formula; space group; system; observed; method; remark; result
CrRh4; I4/m; -; -; SevenNet-0 (machine-learned potential); -; compression modulus 228 GPa
rhombohedral WMoO6; R3m; under an applied pressure of 8 GPa; -; DFT-HSE06; -; volume strain ε_V -4.801 %
tetragonal VCuAl; P4/nmm; -; -; r2SCAN+SOC; -; cell volume per atom 13.2 Å3/atom
Ga3Al5As4Sb4; R3m; -; -; r2SCAN+D3(BJ); doubtful: it includes the strain energy of another functional's geometry; E_form -0.33 eV per atom
monoclinic MgCd3S2Te2; Cm; -; -; DFT-r2SCAN; without LO-TO splitting; maximum zone-center phonon frequency (no LO-TO splitting) 332 cm^-1
trigonal Hf2PtSe4Te2; P3m1; -; -; rVV10; without LO-TO splitting; maximum zone-center phonon frequency (no LO-TO splitting) 203 cm^-1
tetragonal La2Pd2O5; P4_2/m; -; -; DFT-r2SCAN; without LO-TO splitting; maximum zone-center phonon frequency (no LO-TO splitting) 564 cm^-1
TaAl4; R-3m; -; -; r2SCAN+SOC; -; cell volume per atom 16.6 Å3/atom
rhombohedral Cd7Se5Te2; R-3m; -; -; PET-MAD-S 1.6 (machine-learned potential); -; E_form -0.58 eV per atom
monoclinic CoPt2Ni; P2/m; -; -; WC; -; "mean density of states in a window of roughly ±0.2 eV centred on E_F 1.288 states/eV per atom; mean carrier speed at the Fermi energy 2.900 10⁵ m/s; degree of spin polarisation around E_F -69.32 %; maximum spin magnetic moment on a single atom 1.948 Bohr magnetons"
tetragonal CrIr; P4/mmm; -; -; DFT-HSE06; -; theoretical band-gap energy 0.00 eV
tetragonal Ti2CuNi3Al2; P-4m2; -; -; EAM (force field); -; cell volume per atom 14.0 Å3/atom
Hg3Zn2Te5; R3m; -; -; DFT-PBEsol; -; "elastic stiffness constant C44 14.95 GPa; VRH Poisson's ratio 0.334; polycrystalline longitudinal sound velocity 3.049 km s⁻¹; aggregate shear-wave velocity V_S 1.523 km s⁻¹; elastic-constant Debye temperature T_D 160.5 K"
rhombohedral Sc2PbTiO6; R3; -; -; DFT-PBEsol; -; m_e* 2.93 m0
trigonal CdZn4Te5; P3m1; ε_biax = +2% in the (0001) plane, all other strains zero; -; DFT (LDA); -; theoretical direct gap E_g,dir 0.669 eV
cubic Ba2NiSbO6; Fm-3m; -; -; DFT-HSE06; -; mean density of states in a window of roughly ±0.4 eV centred on E_F 0.131 states/eV per atom
orthorhombic LaGaO3; Pnma; +1.5% shear strain between [001] and [010]; -; DFT-r2SCAN; without LO-TO splitting; maximum zone-center phonon frequency (no LO-TO splitting) 708 cm^-1
monoclinic Zn2Sb2O7; C2/c; -; -; DFT-PBEsol; -; "aggregate shear-wave velocity V_S 2.069 km s⁻¹; elastic-constant Debye temperature T_D 284.9 K"
TiWSi2; Pmn21; -; -; SevenNet-0 (machine-learned potential); without LO-TO splitting; maximum zone-center phonon frequency (no LO-TO splitting) 382 cm^-1
tetragonal BaYIn2; P4/mmm; -; -; DFT-r2SCAN; -; E_form -0.59 eV per atom
wurtzite-stannite Cu2CdSiS4; -; under an applied pressure of 7.5 GPa; Cu2CdSiS4 (Pmn21) at ambient pressure: volume 19.24 Å³/atom (diffraction); DFT-HSE06; -; cell volume per atom 17.9 Å3/atom
rhombohedral Ca2Y4SO7; R3m; -; -; DSH; -; theoretical direct gap E_g,dir 6.033 eV
tetragonal tungsten trioxide (WO3); P-42_1m; -1.5% (100) biaxial strain; -; PET-OMat-S (machine-learned potential); doubtful; "energy relative to the unstrained structure 7.372 meV/atom; average in-plane stress (σ_xx + σ_yy)/2 (tensile > 0) -5.585 GPa"
trigonal RbNaHgF6; P312; constrained to the CsNaHgF6 lattice; -; SevenNet-0 (machine-learned potential); without LO-TO splitting; maximum zone-center phonon frequency (no LO-TO splitting) 326 cm^-1